Calculated properties

Within vdW-DF-cx, a zinc dopant on a gallium site in tetragonal Sc2GaN3 [I4/mmm] (1 in 5) is found to have a calculated largest energy gap near the Fermi level of 0.435 eV and a calculated energy gap between occupied and unoccupied states of 0.000 eV.

Within r2SCAN, monoclinic Ba3Pb7Ge2 [C2/m] (remark: doubtful) is found to have a N(E) within ~0.4 eV of EF of 0.439 states/eV per atom.

In2SeS [P1] was studied in PBE+D3(BJ), where its cell parameter a equals 3.961 angstrom, its unit-cell edge length b equals 8.508 angstrom and its lattice parameter c equals 13.71 angstrom.

Within PET-OMat-S+D3(BJ) (machine-learned potential), orthorhombic CsKAg2TiTe4 [Pma2] is found to have a K0 of 23 GPa.

A neutral vacancy on the oxygen sublattice (site 2 of 4) in monoclinic ZrTi3O8 [P2/m] (48-atom cell) was studied in PBEsol, where its total spin magnetic moment of the cell equals 2 μ_B and its highest spin magnetic moment among all atomic sites equals 0.174 μ_B.

Within PBEsol, cubic EuZn3(110) [Fm-3m] (7.0 Å film) (remark: doubtful) is found to have a N(E) within ~0.2 eV of EF of 1.092 states/eV per atom and a near-EF spin polarization of 37.34 %.

hexagonal Cu3Ga(0001) [P63/mmc] (6.4 Å film) was studied in PET-OMAD-S (machine-learned potential), where its surface energy equals 1.25 J/m².

C40 niobium disilicide [P6222] was studied in PET-OMAD-S (machine-learned potential), where its volume per atom equals 14.4 A^3/atom. In the lab, it shows a volume of 14.60 Å³/atom (diffraction).

A neutral vacancy on the molybdenum sublattice (next to 3 S and 3 Te) in trigonal WMoS2Te2 [P3m1] (36-atom cell) was studied in PBE+D3(BJ), where its calculated energy gap between occupied and unoccupied states equals 0.000 eV.

Pb substituting for Mo (next to 4 Mo and 4 W) in WMo2 [C2/m] (1 in 24) was studied in PBE (remark: doubtful: it includes the strain energy of another functional's geometry), where its energy of substitution equals 3.14 eV.

Within PBEsol, a (100) slab of monoclinic magnesium metagermanate (MgGeO3) [C2/m] (16.0 Å film) is found to have a mean nearest-neighbour distance of 1.867 angstrom, a vertical distance between the film's topmost and bottommost nuclei of 14.81 angstrom and a minimum nearest-neighbour distance of 1.740 angstrom.

Ga2Al2N3P [Pmm2] was studied in PBEsol, where its N(E) within ~0.4 eV of EF equals 0.048 states/eV per atom.

Within LAK, cubic Hf4C3N [Pm-3m] (remark: doubtful: the k-mesh, or the interpolation on it, may be too coarse) is found to have a N(E) within ~0.4 eV of EF of 0.167 states/eV per atom.

Within PET-OMat-S (machine-learned potential), L12 Ni3Pd is found to have a volume per atom of 12.0 A^3/atom.

tetragonal TiAgAl2(110) [P4/mmm] (8.1 Å film) was studied in PBE, where its N(E) within ~0.2 eV of EF equals 0.680 states/eV per atom.

trigonal Cd2SSe(11-20) [P3m1] (8.6 Å film) was studied in HSE06@PBE, where its calculated smallest direct gap equals 2.455 eV.

Within SevenNet-0 (machine-learned potential), monoclinic Mg2CdZnS2O2 [Pm] is found to have a volume per atom of 17.8 A^3/atom.

Within PBEsol, an aluminum dopant on a lead site (8-fold site) in shandite-type Co3Pb2S2 [R-3m] (12.5% Al) is found to have a N(E) within ~0.4 eV of EF of 0.684 states/eV per atom, a near-EF spin polarization of 2.90 %, a total spin magnetic moment of the cell of 2.176 μ_B and a highest spin magnetic moment among all atomic sites of 0.191 μ_B.

Al8P7Sb [Cm] was studied in PBE+D3(BJ), where its E_form equals -0.49 eV per atom.

Within WC, a tellurium dopant on a chlorine site (12-fold site) in cotunnite-type barium dichloride (6.25% Te) is found to have a total spin magnetic moment of the cell of 1 μ_B and a highest spin magnetic moment among all atomic sites of 0.701 μ_B.

orthorhombic Ga4N3As [Amm2] was studied in LDA, where its N(E) within ~0.4 eV of EF equals 0.079 states/eV per atom.

Within rev-vdW-DF2, In substituting for Cd in H2CdO2 [P-3m1] (under +1% of biaxial strain in the (0001) plane (on the ordered crystal's own axes), 1 in 6) is found to have an energy of substitution of -0.04 eV.

Within PBE, orthorhombic SnGe [Pmma] (remark: doubtful) is found to have a N(E) within ~0.2 eV of EF of 0.107 states/eV per atom.

monoclinic Ge3Sn [C2/m] was studied in r2SCAN (remark: doubtful: it includes the strain energy of another functional's geometry), where its E_form equals 0.08 eV per atom.